[r2SCAN+SOC] RuHfSi (P-6m2): volume = 15.9 Å³/atom
[SevenNet-0 (machine-learned potential)] rutile TiO2 (P42/mnm): volume = 10.7 Å³/atom [measured: volume 10.41 Å³/atom (diffraction)]